First-principles data

compound & space group & system & experimental value & theory & remark & result \\
\hline
rhombohedral VAl5 & R-3c & - & - & PET-MAD-S 1.6 (machine-learned potential) & - & elastic constant C44 85.21 GPa \\
LaMnCrIr2As12 & P-1 & - & - & PBE & - & net magnetic moment 0.12 μB per atom \\
trigonal BaBeSe2 & P3m1 & - & - & PBEsol & without LO-TO splitting & highest zone-center phonon frequency 498 cm⁻¹ \\
trigonal Si2GeSn & P3m1 & (0001) plane strained biaxially by +2% & - & SevenNet-0 (machine-learned potential) & - & volume 25.1 Å³ per atom \\
trigonal Zr2NbN3 & P-3m1 & - & - & PBEsol & - & volume 11.3 Å³ per atom \\
hexagonal MnS & P63/mmc & - & MnS (F-43m): volume = 21.95 Å³/atom (diffraction) & WC & - & volume 15.1 Å³ per atom \\
tetragonal LaSc & P4/mmm & (001) plane strained biaxially by +2% & - & PBEsol & - & density of states within about 0.2 eV of the Fermi level 1.120 states/eV per atom; mean Fermi velocity 3.996 10⁵ m/s \\
cubic Cd4Se3S & P-43m & ε_biax = +1% in the (001) plane, all other strains zero & - & PBE & - & energy relative to the unstrained cell 1.254 meV/atom; mean in-plane stress, positive in tension 0.955 GPa \\
wurtzite SiGe & - & - & - & HSE06@PBE & - & calculated smallest direct gap 1.072 eV \\
monoclinic Pt3In3Sn2 & Pm & - & - & PBEsol & - & volume 20.5 Å³ per atom \\
HfOTe & P-6m2 & on the lattice of PtOTe & - & LDA (VWN) & doubtful: a control may not isolate what it is meant to, or may not be quite as described & density of states within about 0.2 eV of the Fermi level 0.062 states/eV per atom \\
rhombohedral GeIn2S2Te2 & R3m & at 1.5 gigapascals & - & rVV10 & - & lattice constant a 3.751 Å; lattice constant c 44.64 Å; density 5.693 g/cm³; mean distance to the nearest neighbour 2.749 Å; mean distance from the In site to its first shell of neighbours 2.909 Å \\
Ga2NP & P3m1 & on the lattice of Al2NP & - & PBEsol & - & lowest optical phonon at the zone centre (negative if imaginary) 84.37 cm⁻¹ \\
Na2Ta2O3S3 & R3 & - & - & LDA & - & calculated band gap 1.06 eV \\
trigonal BaSn2 & P-3m1 & - & volume = 34.65 Å³/atom (293 K, diffraction) & PBEsol & - & volume 34.6 Å³ per atom \\
Sb2Se3 & - & ultrathin sheet & - & PBE & - & calculated band gap 0.52 eV \\
CaMg3O8 & R-3 & - & - & LDA & - & hole mass (harmonic mean over directions) 1.570 m_e \\
Pb2SnTe4 & Ama2 & - & - & MACE-MPA-0 (machine-learned potential) & - & volume 37.7 Å³ per atom \\
Na2LiScF6 & Fm-3m & - & - & PBE+rVV10L & - & calculated smallest direct gap 6.113 eV \\
rhombohedral LiTi2Ni6O13 & R-3 & - & - & PBE+U & - & largest spin moment on one atom 1.510 μB \\
tetragonal MoCo2Al & P4/mmm & - & - & PBE & doubtful & largest spin moment on one atom 0.907 μB \\
trigonal Sn2S2SeTe & P3m1 & (0001) plane strained biaxially by +1% & - & r2SCAN+rVV10 & - & density of states within about 0.2 eV of the Fermi level 0.199 states/eV per atom \\
monoclinic HfPbSi4N8 & Pm & keeping the HfGeSi4N8 lattice & - & HSE06 & - & calculated smallest direct gap 2.550 eV \\
tetragonal HfCoNiSi2 & I-4m2 & (110) plane strained biaxially by +1.2% & - & PBEsol & - & density of states within about 0.2 eV of the Fermi level 0.697 states/eV per atom; spin polarisation near the Fermi level 5.40 %; largest spin moment on one atom 0.281 μB; energy relative to the unstrained cell 4.107 meV/atom; mean in-plane stress, positive in tension 4.182 GPa \\